Cs4B2O5 (Cm) | DFT (r2SCAN) | average volume per atom: 22.0 Å³/atom
TiPd9Al2 (P4/mmm) | DFT (r2SCAN) | average volume per atom: 14.6 Å³/atom
Hf2CrIn (P4/mmm) | DFT (r2SCAN) | average volume per atom: 19.0 Å³/atom
YIrSi (P21/c) | DFT (r2SCAN) | average volume per atom: 18.6 Å³/atom
TiGaAl (I41/amd) | DFT (r2SCAN) | average volume per atom: 15.6 Å³/atom
Li3VF6 (Pna21) | r2SCAN+U | average volume per atom: 10.0 Å³/atom; vs observed: Li3VF6 (C2/c): volume 10.46 Å³/atom (diffraction)
TiNb2Al (P4/mmm) | DFT (r2SCAN) | average volume per atom: 17.1 Å³/atom
Au2SbS2 (C2/m) | r2SCAN+rVV10 | average volume per atom: 24.2 Å³/atom
Hf5Ru6Sn (Immm) | DFT (r2SCAN) | average volume per atom: 16.8 Å³/atom
PrPt4B (P6/mmm) | DFT (r2SCAN) | average volume per atom: 16.6 Å³/atom
VGeSb (P4/nmm) | DFT (r2SCAN) | average volume per atom: 17.3 Å³/atom
Mg2Au2SbAs (Pm) | DFT (r2SCAN) | average volume per atom: 21.4 Å³/atom
Mg4MnPt15 (P4/mmm) | DFT (r2SCAN) | average volume per atom: 15.1 Å³/atom
EuCuScSeS2 (Cmcm) | DFT (r2SCAN) | average volume per atom: 20.8 Å³/atom
K2WO3S (C2/m) | DFT (r2SCAN) | average volume per atom: 20.6 Å³/atom
Mn2FeTaO6 (R3) | r2SCAN+U | average volume per atom: 11.2 Å³/atom